Computed values

| crystal | space group | case | theory | remark | result | experiment |
|---|---|---|---|---|---|---|
| monoclinic Lu2Si2Se7 | C2/m, no. 12 | - | DFT (r2SCAN) | - | mean distance between the Se site and its first-shell neighbors 2.264 Å | - |
| rhombohedral ZnHg4SeTe4 | R3m, no. 160 | -0.5% [0001] uniaxial strain | DFT (r2SCAN) | - | average volume per atom 32.9 Å3/atom | - |
| rhombohedral NiAl (nickel monoaluminide) | R-3m, no. 166 | - | PET-OMat-S (machine-learned potential) | - | Voigt–Reuss–Hill shear modulus 52.79 GPa; Young's modulus (Voigt–Reuss–Hill average) 140.2 GPa; elastic modulus C11 194.8 GPa; elastic modulus C12 94.25 GPa; elastic modulus C13 87.41 GPa; elastic modulus C33 314.6 GPa | NiAl (B2, Pm-3m): shear modulus 71.5 GPa (298 K), Young's modulus 188 GPa (polycrystal, 298 K, stoichiometric) |
| tetragonal Sn3Zn5La2 | P-4m2, no. 115 | - | hybrid DFT (HSE06) | - | average volume per atom 23.1 Å3/atom | - |
| PbSnSeTe | Pmm2 | +2.4% biaxial strain in the (001) plane | DFT-PBEsol | - | average volume per atom 30.7 Å3/atom | - |
| monoclinic Co2Ti4ScY | Pm, no. 6 | 5 GPa | DFT (r2SCAN) | - | lattice parameter along the a axis 5.866 Å; unit-cell parameter b 3.080 Å; c-axis length 7.646 Å; density 5.421 g cm⁻³; mean nearest-neighbour (NN) spacing 2.457 Å; shortest Ti–X distance (X in the first shell) 2.379 Å | - |
| tetragonal Ta2B (ditantalum boride) | I4/mcm, no. 140 | -1.5% [100] uniaxial strain | DFT (r2SCAN) | - | DOS within ~0.2 eV of E_F 0.434 states/eV per atom; E(ε) − E(0) 4.582 meV/atom; uniaxial stress (+ tensile, − compressive) -7.350 GPa | - |
| orthorhombic Cd5ZnHg6Se4Te8 | Fmm2, no. 42 | - | SOGGA11 | - | average volume per atom 35.7 Å3/atom | - |
| tetragonal SnIn2Zr5 | I4/mmm, no. 139 | lattice fixed to that of Ti5In2Sn | DFT-PBEsol | - | DOS within ~0.2 eV of E_F 0.751 states/eV per atom | - |
| Mo4Nb | I4/m | - | DFT (r2SCAN) | - | calculated energy band gap 0.00 eV | - |
| orthorhombic Fe3B (triiron boride) | Pnma, no. 62 | +0.5% [001] uniaxial strain | DFT-PBEsol | - | total magnetic moment per atom 1.24 μB/atom | - |
| tetragonal InAuMg2S4 | I-42m, no. 121 | +3% (001) biaxial strain | DFT-PBEsol | - | average volume per atom 23.2 Å3/atom | - |
| orthorhombic AgNi | Pmma, no. 51 | - | rSCAN | doubtful | average Fermi velocity 2.718 10⁵ m/s | - |
| monoclinic SnTa2TiSe8 | P2/m, no. 10 | - | r2SCAN+rVV10 | - | DOS within ~0.4 eV of E_F 0.370 states/eV per atom | - |
| Al6GaP4As3 | R3m | +1.6% biaxial strain in the (0001) plane, other dimensions held | hybrid DFT (HSE06) | - | mean nearest-neighbour (NN) spacing 2.409 Å; shortest As–X distance (X in the first shell) 2.453 Å; longest center-to-vertex distance in the As coordination polyhedron 2.469 Å | - |
| orthorhombic V3Ta3Ti2 | Immm, no. 71 | 20 GPa | DFT (r2SCAN) | - | lattice parameter along the a axis 3.080 Å; unit-cell parameter b 4.284 Å; c-axis length 17.68 Å; density 11.27 g cm⁻³; mean nearest-neighbour (NN) spacing 2.618 Å; shortest V–X distance (X in the first shell) 2.598 Å | - |
| hexagonal AlFe3U2 | P6_3/mmc, no. 194 | - | DFT (r2SCAN) | doubtful; without LO-TO splitting | highest Γ-point phonon frequency 386 cm⁻¹ | - |
| triclinic C5H9NO3S | P1, no. 1 | 1.5 GPa | mBEEF | - | calculated minimum vertical band gap 4.673 eV | - |
| monoclinic Pb2AgLiS3 | Cm, no. 8 | - | DFT (r2SCAN) | without LO-TO splitting | highest Γ-point phonon frequency 387 cm⁻¹ | - |
| elemental silicon-III | - | +3.6% [001] uniaxial strain | HISS | - | average volume per atom 18.5 Å3/atom | unstrained Si (Ia-3): volume 18.26 Å³/atom (diffraction) |
| triclinic C4H24Cl2N8NiO8Se4 | P-1, no. 2 | - | revPBE0 | - | highest spin moment of any atom 1.703 μ_B | - |
| VZnGa | P63/mmc | - | DFT-PBEsol | - | total magnetic moment per atom 0.34 μB/atom | - |
| Ta2Se3 | P21/m | +0.5% uniaxial strain along [100] | DFT (r2SCAN) | - | DOS within ~0.2 eV of E_F 0.397 states/eV per atom | - |
| hexagonal Zr5As4 | P6_3/mcm, no. 193 | - | DFT-PBEsol | - | average volume per atom 18.3 Å3/atom | - |